We ran MACE-MPA-0 (machine-learned potential) on Zr2TaC2N (I4/mmm) (remark: without LO-TO splitting) and found that its highest-frequency Γ mode without LO–TO splitting is 574 cm^-1.
We ran PET-OMat-S (machine-learned potential) on VWIrCu (Pmmm) (remark: without LO-TO splitting) and found that its highest-frequency Γ mode without LO–TO splitting is 264 cm^-1.
When ZnPS3 (C2/m) is calculated with DFT (LDA) (remark: without LO-TO splitting), the highest-frequency Γ mode without LO–TO splitting is 561 cm^-1. Experiment gives it a highest zone-centre phonon of 577.5 cm⁻¹ (293 K, Raman).
We ran DFT (r2SCAN) on YCd2SbO6 (R3) (on the lattice of YCd2BiO6) (remark: without LO-TO splitting) and found that its highest-frequency Γ mode without LO–TO splitting is 658 cm^-1.